Calculated properties

We ran DFT (r2SCAN) on Ba2HfReO6 in Pmma and found that its magnetic moment per atom is 0.00 μ_B/atom.

When Ba2PbHfO6 in Fm-3m is calculated with DD-r2SCANH with spin-orbit coupling, the calculated E_gap is 4.78 eV.

When tantalum oxynitride in I4_1md is calculated with DFT (r2SCAN), the formation enthalpy is -2.11 eV per atom.

Experiment gives Sm2Zn17 (R-3m) a volume of 16.31 Å³/atom (diffraction). We ran DFT-PBE on Th2Zn17-type Sm2Zn17 and found that its mean atomic volume is 16.3 Å3/atom.

When Ba2VO3F3 in Cm is calculated with DFT (r2SCAN), the formation enthalpy is -3.48 eV per atom.

We ran DFT-PBEsol on copper metaphosphate in I4_122 and found that its mass density is 1.51 g cm⁻³.

When W2Br3Cl3 in Pmma is calculated with r2SCAN+U+rVV10, the magnetic moment per atom is 0.00 μ_B/atom.

We ran r2SCAN+rVV10 on Li2SiTeO6 in C2 and found that its K0 is 113 GPa.

We ran DFT (r2SCAN) on V3Co2Si in Fd-3m (remark: the magnetic order is undecided) and found that its largest atomic magnetic moment is 0.81 μ_B, its Js is 0.64 T and its magnitude of the spin polarisation of the Fermi-level density of states is 98 %.

We ran DFT-PBE on VCoB in Pnma and found that its mean atomic volume is 9.5 Å3/atom.

We ran r2SCAN+rVV10 on FeNiP in P4/nmm and found that its formation enthalpy is -0.42 eV per atom.

When niobium tetrabromide in C2/m is calculated with hybrid DFT (HSE06), the calculated E_gap is 1.79 eV.

We ran r2SCAN+rVV10 on Ra3SrTe4 in Pm-3m and found that its mass density is 5.91 g cm⁻³, its formation energy with respect to competing phases is 39 meV per atom and its cohesive energy is 4.09 eV per atom.

We ran DFT (r2SCAN) on LiV(PO4)(OH) in P-1 and found that its magnetic moment per atom is 0.22 μ_B/atom.

We ran r2SCAN+U on AcVO3 in Pm-3m (remark: the magnetic order is undecided) and found that its largest atomic magnetic moment is 1.46 μ_B and its Js is 0.00 T.

When Lu3YAc4O12 in P-1 is calculated with DFT (r2SCAN), the electronic contribution to the dielectric constant from r2SCAN is 4.21.